{"compound": "orthorhombic CsPbClI2", "space_group": "#47", "system": "at 3 GPa", "method": "PBE", "lattice constant a [Å]": 4.342, "lattice constant b [Å]": 5.486, "lattice constant c [Å]": 8.269, "density [g/cm³]": 5.306, "mean distance to the nearest neighbour [Å]": 3.158, "shortest distance from Pb to its first shell of neighbours [Å]": 2.743}
{"compound": "tetragonal Ga3As2Sb", "space_group": "#119", "method": "PBE+D3(BJ)", "volume [Å³ per atom]": 25.0}
{"compound": "LuPtCu4", "space_group": "F-43m", "method": "LDA", "energy of formation [eV per atom]": -0.45}
{"compound": "cubic VFeCoGe", "space_group": "#216", "system": "-0.75% uniaxial strain along [111]", "method": "PBE", "volume [Å³ per atom]": 11.9}
{"compound": "orthorhombic LaYCuO4", "space_group": "#39", "method": "PBE", "density of states within about 0.4 eV of the Fermi level [states/eV per atom]": 0.160}
{"compound": "hexagonal Hf3Ti2Ga3", "space_group": "#193", "method": "r2SCAN", "density of states within about 0.4 eV of the Fermi level [states/eV per atom]": 0.632, "spin polarisation near the Fermi level [%]": -8.64, "largest spin moment on one atom [μB]": 0.556}
{"compound": "rhombohedral ZrMoMn2Ru4", "space_group": "#166", "system": "-1.5% biaxial strain in the (0001) plane", "method": "LDA", "density of states within about 0.2 eV of the Fermi level [states/eV per atom]": 0.782, "spin polarisation near the Fermi level [%]": 49.44, "largest spin moment on one atom [μB]": 3.137}
{"compound": "rhombohedral ordered Mg0.5Zn0.5O", "space_group": "#166", "system": "+1.5% uniaxial strain along [0001]", "method": "PBE+D3(BJ)", "calculated smallest direct gap [eV]": 2.647, "expt.": "Mg0.5Zn0.5O (alloy, P63mc): band gap = 4.5 eV (film)"}
{"compound": "rhombohedral Mg2Mn3AlTe8", "space_group": "#166", "method": "revPBE", "net moment [μB per atom]": 0.83}
{"compound": "TiVFe2", "space_group": "P4/mmm", "system": "+2% biaxial strain in the (001) plane, other dimensions held", "method": "PBEsol", "remark": "doubtful", "energy relative to the unstrained cell [meV/atom]": 13.78}
{"compound": "Rb6BiAs", "space_group": "P4/mmm", "system": "at 4.5 GPa", "method": "PBE+D3(BJ)", "calculated smallest direct gap [eV]": 0.926}
{"compound": "orthorhombic Ti2N2O", "space_group": "#36", "method": "r2SCAN", "mean electron mass [electron masses]": 0.92}
{"compound": "monoclinic Ge7C", "space_group": "#12", "system": "+1.5% biaxial strain in the (001) plane", "method": "LDA", "volume [Å³ per atom]": 20.1}
{"compound": "orthorhombic HfNb2TiO8", "space_group": "#35", "system": "+3% uniaxial strain along [001], other dimensions held", "method": "MACE-MPA-0 (machine-learned potential)", "energy relative to the unstrained cell [meV/atom]": 9.800, "uniaxial stress, positive in tension [GPa]": 8.367}
{"compound": "rhombohedral Cs2GeCl3I3", "space_group": "#160", "method": "PBE", "calculated smallest direct gap [eV]": 0.187}
{"compound": "β-Sn", "space_group": "I41/amd", "method": "GFN1-xTB (tight binding)", "remark": "without LO-TO splitting", "top optical phonon [cm⁻¹]": 207, "expt.": "highest zone-centre phonon = 132.5 cm⁻¹ (β-Sn, Γ5 mode, neutron scattering)"}
{"compound": "cubic CsTlI3", "space_group": "#221", "method": "r2SCAN", "density of states within about 0.2 eV of the Fermi level [states/eV per atom]": 0.277}
{"compound": "15R-SiC", "space_group": "#160", "system": "+0.5% biaxial strain in the (0001) plane", "method": "GFN1-xTB (tight binding)", "hole mass (harmonic mean over directions) [m_e]": 0.879, "energy relative to the unstrained cell [meV/atom]": 0.860, "mean in-plane stress, positive in tension [GPa]": 2.417, "expt.": "unstrained SiC (6H, P63mc): hole mass = 1 m_e (single overall value)"}
{"compound": "trigonal W2Mo2S7Se", "space_group": "#156", "method": "LDA", "hole mass (harmonic mean over directions) [m_e]": 0.858}
{"compound": "trigonal ordered MoS0.5Se1.5", "space_group": "#156", "system": "+1.2% uniaxial strain along [0001]", "method": "r2SCAN", "mean electron mass [electron masses]": 0.65}
{"compound": "hexagonal CaSi2", "space_group": "#191", "system": "on the lattice of BaSi2", "method": "revPBE", "density of states within about 0.2 eV of the Fermi level [states/eV per atom]": 0.536}
{"compound": "rhombohedral GaCdInO4", "space_group": "#160", "method": "PBEsol", "energy of formation [eV per atom]": -1.55}
{"compound": "Cu2AlGaO4", "space_group": "P-3m1", "method": "SevenNet-0 (machine-learned potential)", "energy of formation [eV per atom]": -1.73}
{"compound": "orthorhombic ordered Zr0.5Ti0.5O2", "space_group": "#65", "method": "PBEsol", "lattice constant a [Å]": 6.632, "lattice constant b [Å]": 6.699, "lattice constant c [Å]": 3.103, "density [g/cm³]": 4.892, "mean distance to the nearest neighbour [Å]": 1.983, "shortest distance from Zr to its first shell of neighbours [Å]": 2.067, "expt.": "Zr0.5Ti0.5O2 (orthorhombic, Pbcn): density = 5.06 g/cm³"}